Simulation summary

When CdF2 (Fm-3m) is measured, the density is 6.39 g/cm³. CdF2 in P42/mnm was studied in DFT-PBEsol, where its lattice constant a equals 5.120 Å, its lattice constant c equals 3.516 Å, its density equals 5.419 g/cm³, its mean distance to the nearest neighbour equals 2.223 Å, its shortest distance from Cd to its first shell of neighbours equals 2.223 Å and its longest distance from Cd to its first shell of neighbours equals 2.246 Å.
Within DFT-PBE, VScPSb in P6₃mc (at 20 GPa) is found to have a lattice constant a of 3.449 Å, a lattice constant c of 12.57 Å, a density of 6.377 g/cm³, a mean distance to the nearest neighbour of 2.415 Å, a shortest distance from P to its first shell of neighbours of 2.286 Å and a longest distance from P to its first shell of neighbours of 2.444 Å.
Within DFT-PBEsol, Zr₂CN in R3̄m is found to have a lattice constant a of 3.264 Å, a lattice constant c of 15.99 Å, a density of 7.037 g/cm³, a mean distance to the nearest neighbour of 2.306 Å, a shortest distance from Zr to its first shell of neighbours of 2.303 Å and a longest distance from Zr to its first shell of neighbours of 2.314 Å.
Within DFT-PBEsol, GaCu₂ScO₄ in P3̄m1 (at 3 GPa) is found to have a lattice constant a of 3.065 Å, a lattice constant c of 11.37 Å, a density of 5.491 g/cm³, a mean distance to the nearest neighbour of 1.875 Å, a shortest distance from O to its first shell of neighbours of 1.812 Å and a longest distance from O to its first shell of neighbours of 2.018 Å.
Within PBE+D3(BJ), Sb₄SSe₂Te₃ in Cm (-1% biaxial strain in the (001) plane) is found to have a lattice constant a of 19.20 Å, a lattice constant b of 4.081 Å, a lattice constant c of 7.192 Å, a density of 6.291 g/cm³, a mean distance to the nearest neighbour of 2.899 Å and a shortest distance from Se to its first shell of neighbours of 2.798 Å.
AgNaClI in R3m (at 2 GPa) was studied in DFT-PBE, where its lattice constant a equals 4.252 Å, its density equals 4.741 g/cm³, its mean distance to the nearest neighbour equals 2.840 Å and its mean distance from the Ag site to its 6 nearest neighbours equals 2.933 Å.
Measurements on unstrained NbRu (β' martensite, tetragonal, P4/mmm) find a = 3.106 Å (intermediate-temperature phase). Within DFT-PBEsol, NbRu in P4/mmm (+2.4% uniaxial strain along [110]) is found to have a lattice constant a of 3.048 Å, a lattice constant c of 3.343 Å, a density of 10.38 g/cm³, a mean distance to the nearest neighbour of 2.698 Å, a shortest distance from Ru to its first shell of neighbours of 2.698 Å and a longest distance from Ru to its first shell of neighbours of 3.343 Å.
In experiments on unstrained ScAlO3 (perovskite, Pnma), the density is 4.28 g/cm³. ScAlO3 in R32 (+2% uniaxial strain along [0001]) was studied in DFT-PBEsol, where its lattice constant a equals 5.045 Å, its lattice constant c equals 13.84 Å, its density equals 3.918 g/cm³, its mean distance to the nearest neighbour equals 1.962 Å, its shortest distance from O to its first shell of neighbours equals 1.914 Å and its longest distance from O to its first shell of neighbours equals 2.016 Å.
AuScCl4 in C2/m (at 3 GPa) was studied in PBE+D3(BJ), where its lattice constant a equals 11.11 Å, its lattice constant b equals 3.669 Å, its lattice constant c equals 6.666 Å, its density equals 4.755 g/cm³, its mean distance to the nearest neighbour equals 2.508 Å and its shortest distance from Cl to its first shell of neighbours equals 2.482 Å.
When AlLaSi (I41md) is measured, a = 4.306, c = 14.664 Å (single crystal, 150 K, single-crystal X-ray diffraction). Within DFT (LDA), AlLaSi in I4₁md is found to have a lattice constant a of 4.245 Å, a lattice constant c of 14.55 Å, a density of 4.916 g/cm³ and a mean distance to the nearest neighbour of 2.688 Å.
AuCo₃Na₂ in P6₃/mmc was studied in DFT-PBE, where its lattice constant a equals 4.914 Å and its lattice constant c equals 9.134 Å.
NiBrI in R3m was studied in PBE+D3(BJ), where its lattice constant a equals 3.783 Å, its lattice constant c equals 18.28 Å, its density equals 5.839 g/cm³, its mean distance to the nearest neighbour equals 2.610 Å, its shortest distance from I to its first shell of neighbours equals 2.666 Å and its longest distance from I to its first shell of neighbours equals 2.666 Å.
As measured, unstrained OsMg2H6 (K2PtCl6 type, Fm-3m) has a = 6.683 Å (powder, X-ray and neutron diffraction). Within DFT-PBEsol, OsMg₂H₆ in Fm3̄m (+3% biaxial strain in the (111) plane) is found to have a lattice constant a of 6.711 Å, a density of 5.389 g/cm³, a mean distance to the nearest neighbour of 1.840 Å, a shortest distance from Mg to its first shell of neighbours of 2.332 Å, a longest distance from Mg to its first shell of neighbours of 2.409 Å and a strain normal to the (111) plane of -1.617 %.
In the lab, unstrained PtS2 (Cd(OH)2 type, P-3m1) shows a = 3.543, c = 5.039 Å (293 K, X-ray powder diffraction). In the lab, unstrained PtS2 (hexagonal, P-3m1) shows a density of 7.66 g/cm³ (powder). PtS₂ (platinum disulfide) in P3̄m1 (+1.6% biaxial strain in the (0001) plane) was studied in PBE+D3(BJ), where its lattice constant a equals 3.641 Å, its lattice constant c equals 4.551 Å, its density equals 8.237 g/cm³, its mean distance to the nearest neighbour equals 2.408 Å, its shortest distance from Pt to its first shell of neighbours equals 2.408 Å and its longest distance from Pt to its first shell of neighbours equals 2.408 Å.
Within DFT-PBEsol, Sn₂ZrBa₃O₉ in P3̄m1 is found to have a lattice constant a of 5.854 Å, a lattice constant c of 7.172 Å, a density of 6.902 g/cm³ and a mean distance to the nearest neighbour of 2.234 Å.
VLiF₄ in I4₁/a (spins ferromagnetic) was studied in DFT-PBEsol, where its lattice constant a equals 4.849 Å, its lattice constant c equals 9.723 Å, its density equals 3.889 g/cm³ and its mean distance to the nearest neighbour equals 1.945 Å.